DFT results

Calculations on BiN4Sc3 (C2/m, monoclinic) (same cell size and shape as YSc3N4) with GGA-PBEsol yield a hole conductivity effective mass (directional harmonic mean) of 0.389 m_e.

Measurements on YOCl (P4/nmm) find a = 3.903, c = 6.597 Å (diffraction). Calculations on tetragonal yttrium oxychloride (P4/nmm, tetragonal) with GGA-PBEsol yield a density ρ of 4.750 g/cm3, a nearest-neighbor distance averaged over all atoms of 2.489 Å, a unit-cell edge length a of 3.864 Å, a c-axis lattice parameter of 6.574 Å and an average Y-site bond length (4 nearest neighbors) of 2.228 Å.

Calculations on BiClGaIn (P3m1, trigonal) (same cell size and shape as InGaSbCl) with rev-vdW-DF2 yield an electronic DOS in a window of about ±0.2 eV centered on the Fermi energy of 0.337 states/eV per atom.

With r2SCAN+D3(BJ)-ATM, we obtain for HgMgTe3Zn (C222_1, orthorhombic) a hole conductivity effective mass (directional harmonic mean) of 0.326 m_e.